Crystal, Symmetry, Method, Calculated energy gap [eV], measured
LiO2RbSn, "C2/m, No. 12", HSE06, 2.86, -
CeCs2F6Tl, "Fm-3m, No. 225", HSE06, 3.91, -
Pb3SnTe4, Pm-3m, HSE06, 0.36, -
Ca2TiRuO6, P21/c, HSE06, 0.78, -
H4InRb, "I41/a, No. 88", HSE06, 5.14, -
La2Ni3Si, "P63/mmc, No. 194", r2SCAN, 0.00, -
CaMnIn4O8, R3m, HSE06, 0.60, -
CaF6MnZn, "P-31c, No. 163", r²SCAN+U, 3.98, -
Ac3GaNi2O9, "P-3m1, No. 164", HSE06, 0.00, -
ordered Hf0.5Ti0.5O2, "I41/a, No. 88", GW (G0W0 from r²SCAN), 5.31, "Hf0.5Ti0.5O2 (orthorhombic, Pbcn): optical gap 3.42 eV (film, annealed, indirect allowed transition, XPS Hf:Ti 0.38:0.62, optical absorption)"
CaMgGeO4, Pnma, GW (G0W0 from r²SCAN), 6.78, -
CsYMgSe3, P21/m, HSE06, 3.20, -
CrF5Mg, "C2/c, No. 15", HSE06, 4.84, -
FeGe2Hf, "Pbam, No. 55", r2SCAN, 0.00, -
PbClF, Pnma, HSE06, 4.78, "PbClF (P4/nmm): band gap 5.2 eV (single crystal, reflection spectroscopy)"
AlB2LiO5, "C2/c, No. 15", HSE06, 7.20, -
Br3KSr, "R-3, No. 148", r²SCAN+rVV10, 5.18, -
Cl8Hg2MnRb, "P-1, No. 2", HSE06, 2.19, -
O7PuSi2Yb, "C2, No. 5", r²SCAN+U, 0.05, -
Mo2NbTi, "P4/mmm, No. 123", r2SCAN, 0.00, -
Cl6NiRb2, "Fm-3m, No. 225", HSE06, 1.65, -
Li2RbSb2Sc, "P-3m1, No. 164", HSE06, 0.96, -
copper(I) hexafluoroantimonate (CuSbF6), "R-3, No. 148", r2SCAN, 0.00, -
K2TiP2, Ibam, HSE06, 1.09, -
Sr2CuAu2, Immm, r2SCAN, 0.00, -
AsKNaRb, "P-3m1, No. 164", HSE06, 0.74, -
O7Pd2Sc2, "Fd-3m, No. 227", HSE06, 3.07, -
N4PtZr6, "Cmcm, No. 63", HSE06, 0.00, -
B2 europium selenide, -, HSE06, 0.58, EuSe (Fm-3m): band gap 1.8 eV (298 K)
CrCuFr2S4, "Fddd, No. 70", HSE06, 0.85, -
GaLa3OS5, "Pnma, No. 62", HSE06, 2.01, band gap 2.3 eV (diffuse reflectance)
Bi2Ge2Se5, "P-3m1, No. 164", GW (G0W0 from r²SCAN), 0.83, -